{"compound": "ThRhBi", "space_group": "Pnma", "method": "r²SCAN+rVV10", "atomic volume [A^3/atom]": 25.2}
{"compound": "Tl2CdAs2Te5", "space_group": "P3m1", "method": "r2SCAN meta-GGA", "atomic volume [A^3/atom]": 32.0}
{"compound": "BiCdO2Cl", "space_group": "P21/m", "method": "r2SCAN meta-GGA", "atomic volume [A^3/atom]": 19.0, "expt.": "volume 18.65 Å³/atom (293 K, diffraction)"}
{"compound": "Ag2HgGa2Te5", "space_group": "Cm", "method": "HSE06+D3", "atomic volume [A^3/atom]": 30.1}
{"compound": "Mn5Si3-type Y5Si3", "method": "r2SCAN meta-GGA", "atomic volume [A^3/atom]": 24.8}
{"compound": "Mg2HfB6", "space_group": "P6/mmm", "method": "r²SCAN+rVV10", "atomic volume [A^3/atom]": 9.7}
{"compound": "HgBeS2", "space_group": "I-42d", "method": "r2SCAN meta-GGA", "atomic volume [A^3/atom]": 19.2}
{"compound": "LiMoIr6", "space_group": "P4/mmm", "method": "r2SCAN meta-GGA", "atomic volume [A^3/atom]": 14.0}
{"compound": "Li2IrPd", "space_group": "P-6m2", "method": "r2SCAN meta-GGA", "atomic volume [A^3/atom]": 13.4}
{"compound": "Ba9V2O8(PO4)4", "space_group": "P-3m1", "method": "r2SCAN meta-GGA", "atomic volume [A^3/atom]": 15.1}
{"compound": "alpha-lithium nitridoborate", "method": "HSE06 hybrid DFT", "atomic volume [A^3/atom]": 9.2, "expt.": "volume 9.45 Å³/atom (diffraction)"}
{"compound": "CaB6 (calcium hexaboride)", "space_group": "Pm-3m", "method": "r2SCAN meta-GGA", "atomic volume [A^3/atom]": 10.1, "expt.": "volume 10.21 Å³/atom (diffraction)"}
{"compound": "CsCrBr3 (cesium chromium tribromide)", "space_group": "C2/c", "method": "r²SCAN+rVV10", "atomic volume [A^3/atom]": 31.3, "expt.": "CsCrBr3 (P63mc): volume 32.44 Å³/atom (diffraction)"}
{"compound": "Tl3BO3 (thallium(I) orthoborate)", "space_group": "P63/m", "method": "r2SCAN meta-GGA", "atomic volume [A^3/atom]": 20.1, "expt.": "volume 20.09 Å³/atom (diffraction)"}
{"compound": "Hf2Zr3Ir3N", "space_group": "Cmcm", "method": "r2SCAN meta-GGA", "atomic volume [A^3/atom]": 16.9}
{"compound": "PbIn2Se4", "space_group": "R-3m", "method": "r²SCAN+rVV10", "atomic volume [A^3/atom]": 26.4}
{"compound": "PaTc2Sb", "space_group": "Fm-3m", "method": "r2SCAN meta-GGA", "atomic volume [A^3/atom]": 18.7}
{"compound": "CaRhP", "space_group": "Pnma", "method": "r2SCAN meta-GGA", "atomic volume [A^3/atom]": 17.5}
{"compound": "Li2CdZn", "space_group": "F-43m", "method": "r²SCAN+rVV10", "atomic volume [A^3/atom]": 16.1}
{"compound": "Ba3Sc2H2O5", "space_group": "I4/mmm", "method": "r²SCAN+rVV10", "atomic volume [A^3/atom]": 16.5}
{"compound": "NbAuZn", "space_group": "F-43m", "method": "HSE06 hybrid DFT", "atomic volume [A^3/atom]": 18.8}
{"compound": "KSbS2", "space_group": "C2/c", "method": "r2SCAN meta-GGA", "atomic volume [A^3/atom]": 29.8}
{"compound": "Zn2PCl", "space_group": "P-4m2", "method": "r²SCAN+rVV10", "atomic volume [A^3/atom]": 21.3}
{"compound": "SrAlSi", "space_group": "P-6m2", "method": "r2SCAN meta-GGA", "atomic volume [A^3/atom]": 24.9}
{"compound": "SrPb2Cl6", "space_group": "P-62m", "method": "vdW-DF-cx", "atomic volume [A^3/atom]": 24.7}
{"compound": "ZnIn2SnN4", "space_group": "Pc", "method": "r2SCAN meta-GGA", "atomic volume [A^3/atom]": 14.5}
{"compound": "TaIr2Zn", "space_group": "I4/mmm", "method": "GGA-PBEsol", "atomic volume [A^3/atom]": 14.6}
{"compound": "YAg3Al2", "space_group": "P6/mmm", "method": "r2SCAN meta-GGA", "atomic volume [A^3/atom]": 19.2}
{"compound": "InOI", "space_group": "Cmcm", "method": "vdW-DF3-opt2", "atomic volume [A^3/atom]": 25.7}
{"compound": "Li2CeS3", "space_group": "Cmmm", "method": "r²SCAN+rVV10", "atomic volume [A^3/atom]": 21.7}
{"compound": "TiFeAl2", "space_group": "P4/mmm", "method": "r2SCAN meta-GGA", "atomic volume [A^3/atom]": 14.2}
{"compound": "Mg3NiPt2Sn3", "space_group": "I-4m2", "method": "DFT-LDA", "atomic volume [A^3/atom]": 19.3}